DFT results

the study of a defect (r2SCAN, against HSE06's band edges) gives cobalt incorporated on the silicon sublattice in Cu2SSiTe3Zn in Cm, No. 8 an E_f(defect) at EF = (EV + EC)/2 for the most favorable chemical potentials of 1.18 eV and a ΔHf of the defect at EF = E_VBM + Eg/2 on its energetically preferred site, in its most favorable growth limit of 1.18 eV.
HSE06 gives Ag16In15NbSe8Te24 in P1, No. 1 a computed Eg of 0.71 eV.
r2SCAN gives the (10-2) surface plane of sylvanite (AgAuTe4) (slab: large) an adsorption energy E_ads of O at the r2SCAN level of 1.348 eV, an OOH adsorption energy (r2SCAN) of 3.68 eV and a r2SCAN adsorption energy of O relative to that of OOH of -2.33 eV.
r2SCAN gives Au3Ba8O16PdSr2 in P-4m2, No. 115 a crystallographic density Dx of 7.27 g/cm^3, a ΔE vs. competing phases of 62 meV per atom and a cohesive energy per atom of 4.74 eV atom⁻¹.
r2SCAN+rVV10 predicts that Cd7Hg24RuSe32 in P1, No. 1 has a crystallographic density Dx of 7.47 g/cm^3, a ΔE vs. competing phases of 66 meV per atom, a cohesive energy per atom of 2.18 eV atom⁻¹ and an electronic density of states at the Fermi level N(EF) of 0.06 per eV per atom.
r2SCAN gives CeN2Sr in R-3m, No. 166 a net magnetic moment μ of 0.00 μ_B/atom.
r2SCAN predicts that Ga3NiY in Pnma, No. 62 has a shear modulus of 57 GPa and a modulus of elasticity of 145 GPa.
HSE06 gives mercuric tungstate in C2/c, No. 15 a computed direct band gap of 4.08 eV.
r2SCAN gives a neutral silicon-site vacancy in CaMg3O12Si4 in C2, No. 5 a ΔM_tot per vacancy of 0.00 μ_B.
HSE06 gives K16Si8PoSe7S16 in Cm a computed Eg of 3.23 eV.
r2SCAN gives the (100) ErNiSn surface in Pnma, No. 62 (no spin) a specific surface energy of 1.42 J m⁻².
r2SCAN predicts that the (110) surface of Ti4TaIr in C2/m has an E_vac − EF of 3.52 eV.
rev-vdW-DF2 predicts that As7BiF48N8S16 in C2/m, No. 12 has a formation energy of -1.43 eV atom⁻¹.
HSE06 gives Hg8Zn3FeTe12 in P1 a computed Eg of 0.82 eV.
r2SCAN+rVV10 predicts that LiSbTe2 in R-3m, No. 166 has a crystallographic density Dx of 5.67 g/cm^3, a ΔE vs. competing phases of 21 meV per atom and a cohesive energy per atom of 2.86 eV atom⁻¹.
r2SCAN predicts that Cd(C5H3O2N2)(N3) in P21/c, No. 14 has a formation energy of -0.14 eV atom⁻¹.
r2SCAN predicts that the (110) antiperovskite BiCa3N surface (remark: on (110), nearest to Ca and N) has an adsorption energy ΔE_ads of H2 dissociated into neighboring fragments, calculated with r2SCAN of -1.96 eV.
rev-vdW-DF2 gives F48PS7 in Im-3m, No. 229 (remark: the magnetic order is undecided) a net magnetic moment μ of 0.02 μ_B/atom.
r2SCAN+rVV10 predicts that the (211) SnZr2 surface in I4/mcm, No. 140 has a specific surface energy of 1.80 J m⁻².
Experiment gives Fe6Ge6Ti (P6/mmm) an ordered moment of 1.68 μB (for Fe, 2 K, powder neutron diffraction). r2SCAN gives Fe6Ge6Ti in P6/mmm, No. 191 a maximum local moment m_max of 2.51 μ_B, a magnetization of 0.00 T, an abs((N_↑ − N_↓)/(N_↑ + N_↓)) at EF of 0.00 % and a ferromagnetic stabilization energy relative to the lowest competing magnetic order of -31 meV per magnetic atom.
HSE06 predicts that SrFeIrO6 in P312 (remark: the magnetic order is undecided) has a net magnetic moment μ of 0.00 μ_B/atom.
r2SCAN predicts that Na2OS2Si in Cmc21, No. 36 has a crystallographic density Dx of 2.11 g/cm^3, a ΔE vs. competing phases of 26 meV per atom and a cohesive energy per atom of 4.28 eV atom⁻¹.
Experiment gives AgCd2GaS4 (orthorhombic, Pmn21) a density of 4.726 g/cm³ (X-ray density). r2SCAN gives AgCd2GaS4 in I-42m, No. 121 a crystallographic density Dx of 4.70 g/cm^3, a ΔE vs. competing phases of 1 meV per atom and a cohesive energy per atom of 3.18 eV atom⁻¹.
r2SCAN predicts that the (10-12) surface of Ta2Ni3Ge in P63/mmc has a specific surface energy of 2.61 J m⁻².
r2SCAN predicts that NiRhY2 in Amm2, No. 38 has a net magnetic moment μ of 0.00 μ_B/atom.
optB86b-vdW predicts that AgBr3Hg in Cmc21, No. 36 has a formation energy of -0.35 eV atom⁻¹.
r2SCAN gives N8TaTi4Zr in Amm2, No. 38 a formation energy of -1.65 eV atom⁻¹.
r2SCANh gives MoN2Zn in P63mc, No. 186 a computed Eg of 0.56 eV.
a hydrogen-like model (on r2SCAN's band mass) gives fluorine incorporated on the oxygen sublattice in AlInO4Zn in Cmcm, No. 63 (remark: a hydrogen-like estimate) a HSE06 depth of the defect's deepest level from the nearer band edge of 0.03 eV and a HSE06 dopant donor ionization energy EC − ED of 0.03 eV.
the study of a defect (r2SCAN, against HSE06's band edges) gives interstitial Mg in Y2ScN3 in P-3m1 an E_f(defect) at EF = (EV + EC)/2 for the most favorable chemical potentials of 1.86 eV and a formation energy of the interstitial with the Fermi level at midgap, referenced to the pure element of 1.86 eV.
r2SCAN predicts that N8TaTi7 in Fm-3m, No. 225 has a net magnetic moment μ of 0.00 μ_B/atom.
G0W0@r2SCAN (with r2SCAN's spin-orbit coupling added) gives dilead trioxide in P21/c, No. 14 a computed smallest direct gap from G0W0 with spin-orbit coupling of 2.29 eV and a computed G0W0+SOC direct–fundamental gap difference of 0.10 eV.